Within optB88-vdW, a two-dimensional (2D) nanosheet of MoReS4 (strained +2% along both in-plane axes) is found to have a work function of 4.6 eV.
TaAsSi [P3212] was studied in DFT-PBEsol, where its volume equals 15 Å³/atom. Measurements on TaAsSi (P4/nmm) find a volume of 16.03 Å³/atom (diffraction).